Computed values

Q: What does r2SCAN+rVV10 give for orthorhombic BaLaAuS₃ [Cmcm, No. 63]?
A: The ΔHf is -1.90 eV per atom.

Task: estimate the r2SCAN result for rhombohedral Sr₂Ca(PO₄)₂ [R-3m, No. 166].
Answer: bulk modulus K 101 GPa

Task: estimate the r2SCAN result for monoclinic MgAl₂SiN₄ [Pc, No. 7].
Answer: total magnetic moment per atom 0.00 μ_B/atom

Task: estimate the r2SCAN result for hexagonal BaRh₃Sn₂(10-10) surface [P6/mmm, No. 191].
Answer: vacuum work function 2.71 eV

Q: What does r2SCAN+rVV10 give for orthorhombic Sc₂SiSe [Cmcm, No. 63]?
A: The ΔHf is -1.40 eV per atom.

Q: What does PBEsol+DMFT at 600 K with a fixed double counting give for orthorhombic Fe₆SiB₂ [Immm, No. 71]?
A: The share of the density of states projected onto magnetic ions at the poorer gap edge in dynamical mean-field theory (0 if there is no gap or a wide band sets it) is 0.00 %.

Task: estimate the r2SCAN+rVV10 result for cubic thallium tantalum selenide [I-43m, No. 217].
Answer: D_calc 7.55 g cm⁻³, decomposition energy (negative if stable) -40 meV/atom and cohesive energy 3.95 eV per atom

Task: estimate the GW (G₀W₀@HSE06) result for BaLaF5 [P4/nmm].
Answer: theoretical VBM–CBM gap 10.65 eV

Task: estimate the r2SCAN result for hexagonal MnPdGe [P-62m, No. 189].
Answer: shear modulus of elasticity 36 GPa and E-modulus 99 GPa

Task: estimate the r2SCAN result for L12 FePd3 [Pm-3m].
Answer: bulk modulus K 187 GPa
In the lab, it shows a bulk modulus of 188 GPa (atomically ordered cubic (Cu3Au type), single crystal, high-pressure single-crystal neutron diffraction).

Q: What does HSE06 give for tetragonal BeCdSi₂P₄ [I-4, No. 82]?
A: The theoretical direct band gap is 2.07 eV.

Task: estimate the r2SCAN+U result for trigonal NiTiTeO₆ [P-31c, No. 163].
Answer: largest atomic magnetic moment 1.76 μB, magnetic polarization J 0.00 T and energetic preference for ferromagnetism over the lowest-lying alternative ordering -4 meV per magnetic atom

Q: What does diffusion Monte Carlo on cohesion (with LDA's fixed nodes) give for monoclinic caesium hydrogen selenate [P2₁/c, No. 14]?
A: The atomisation energy per atom calculated with diffusion QMC is 3.61 eV per atom.

Task: estimate the HSE06 result for monoclinic Ca₅VO₆ [C2/m, No. 12].
Answer: theoretical direct band gap 3.23 eV, D_calc 3.68 g cm⁻³ and decomposition energy (negative if stable) 25 meV/atom

Q: What does r2SCAN+rVV10 give for Suzuki phase Li₆MgBr₈?
A: The bulk modulus K is 27 GPa.

Task: estimate the r2SCAN result for tetragonal Ta₅GeB₂ [I4/mcm, No. 140].
Answer: total magnetic moment per atom 0.00 μ_B/atom

Q: What does r2SCAN give for cubic ruthenium diselenide [Pa-3, No. 205]?
A: The ΔHf is -0.52 eV per atom.
Experimentally, RuSe2 (Pa-3) has a formation enthalpy of -175.3 kJ/mol (298.15 K, weighted average of second- and third-law evaluations, selenium vapour pressure).

Task: estimate the HSE06 result for zinc-blende AlP [F-43m].
Answer: ΔHf -0.74 eV per atom
In the lab, AlP (F-43m) shows a formation enthalpy of -166.5 kJ/mol, or -0.8628 eV/atom (single crystal, 298 K).

Q: What does r2SCAN give for triclinic CaAs₃ [P-1, No. 2]?
A: The total magnetic moment per atom is 0.00 μ_B/atom.

Q: What does r2SCAN+U give for monoclinic SrMn₄O₈ [C2/m, No. 12]?
A: The atomic volume is 13.9 Å³/atom.

Q: What does derived from the RPA on formation and cohesion (on r2SCAN's orbitals) give for TiVH4 [R-3m]?
A: The RPA-calculated energy of formation per atom of hydrogen is -0.409 eV.

Q: What does r2SCAN+rVV10 give for monoclinic Bi₃SbS₆ [P2₁/m, No. 11]?
A: The bulk modulus K is 36 GPa.

Task: estimate the r2SCAN result for RbYTe2 [P63/mmc].
Answer: shear modulus of elasticity 18 GPa and E-modulus 45 GPa

Task: estimate the r2SCAN result for rhombohedral Th₃AsN₃(0001) surface [R-3, No. 148].
Answer: E_surf 1.07 J/m²

Q: What does r2SCAN give for CeRu4As12 [Im-3]?
A: The largest atomic magnetic moment is 0.82 μB, the magnetic polarization J is 0.00 T, the Fermi-level spin polarization magnitude is 0.00 % and the energetic preference for ferromagnetism over the lowest-lying alternative ordering is -27 meV per magnetic atom.

Q: What does rev-vdW-DF2 give for monoclinic ordered AgI₁.₅Br₀.₅ [P2₁/m, No. 11]?
A: The ΔHf is -0.15 eV per atom.

Q: What does HSE06 give for orthorhombic YFeO3 [Pnma]?
A: The theoretical VBM–CBM gap is 3.63 eV.
Experimentally, it has a band gap of 2.6 eV (n-type electrode).

Q: What does r2SCAN+rVV10 give for orthorhombic MnGe₂Se₄ [Pnma, No. 62]?
A: The bulk modulus K is 36 GPa.

Q: What does r2SCAN give for Ag2GaBS4 [I-4]?
A: The bulk modulus K is 81 GPa.

Q: What does r2SCAN give for monoclinic AgGaMo₂O₈ [C2/c, No. 15] (species: H2O)?
A: The negative of the reaction energy for H₂O uptake is 0.82 eV per molecule and the first-step H₂O uptake by mass is 2.2 %.

Task: estimate the AFQMC on cohesion (with the RPA's size correction) result for chalcopyrite magnesium silicon arsenide [I-42d, No. 122].
Answer: E_coh (AFQMC) 3.46 eV per atom and proportion of the cohesion energy arising from correlation effects 46 %

Task: estimate the r2SCAN+Gutzwiller result for Y-124 (Y-124).
Answer: quasiparticle mass renormalisation m*/m_DFT within the Gutzwiller approximation (GA) 1.08 and Gutzwiller rms local moment √⟨m_z²⟩ at the most magnetic site 0.845 μB